{"formula": "ZrNI", "sg": "P-3m1", "xc": "r²SCAN+rVV10", "crystallographic density D_x [g/cm3]": 5.84, "energy above the lowest-energy combination of other phases [meV/atom]": 24, "cohesive energy per atom [eV/atom]": 5.72, "experiment": "ZrNI (FeOCl type, Pmmn): density = 5.31 g/cm³ (X-ray density, X-ray powder diffraction)"}
{"formula": "VNi2Si", "sg": "I4/mmm, no. 139", "xc": "r2SCAN", "crystallographic density D_x [g/cm3]": 7.17, "cohesive energy per atom [eV/atom]": 5.04, "DOS at E_F [per eV per atom]": 0.68}
{"formula": "(H3O)Cl3·H2O", "sg": "Cm", "xc": "PET-MAD, harmonic (on a structure that the potential relaxed and DFT didn't)", "lowest Γ-point optical phonon frequency from a machine-learned potential (negative if imaginary) [cm-1]": -105, "ML-potential frequency of the top Gamma-point phonon excluding the LO shift [cm-1]": 3756, "MLIP-predicted frequency of the softest cell-doubling mode (negative for an unstable mode) [cm-1]": -205, "most negative phonon frequency (MLIP, 0 if no imaginary modes) [cm-1]": -205, "MLIP maximum phonon frequency [cm-1]": 3766}
{"formula": "copper(II) bromide (CuBr2)", "sg": "C2/c, no. 15", "xc": "HSE06", "calculated direct band gap [eV]": 0.61}
{"formula": "PdLi", "sg": "Cmmm, no. 65", "xc": "r2SCAN", "mean atomic volume [Å^3/atom]": 13.8, "experiment": "PdLi (P-6m2): volume = 13.76 Å³/atom (diffraction)"}
{"formula": "MnMgY2O6", "sg": "P2_1/c, no. 14", "xc": "PBE", "ΔH_f [eV/atom]": -2.88}
{"formula": "thallium lead trichloride (TlPbCl3)", "sg": "Cmcm, no. 63", "xc": "HSE06", "calculated direct band gap [eV]": 3.81}
{"formula": "antimony trioxide (Sb2O3)", "sg": "P4_2/m, no. 84", "xc": "PBE", "total magnetic moment per atom [μ_B/atom]": 0.00}
{"formula": "SrSeO4", "sg": "P21/c", "xc": "DD-r²SCANH with spin-orbit coupling", "minimum direct energy gap less the fundamental gap with the dielectric-dependent hybrid DD-r²SCANH [eV]": 0.03}
{"formula": "Co3Ge", "sg": "Fm-3m, no. 225", "xc": "r2SCAN", "ΔH_f [eV/atom]": -0.02}
{"formula": "BiCs4SbCl12", "sg": "P4/mmm, no. 123", "xc": "HSE06", "calculated direct band gap [eV]": 1.47}
{"formula": "Gd3CHSe2", "sg": "P63/mmc", "xc": "PBE", "maximum local magnetic moment [μB]": 6.89, "net magnetization [T]": 0.60, "energy by which FM order is favored over the best competing order [meV per magnetic atom]": -6}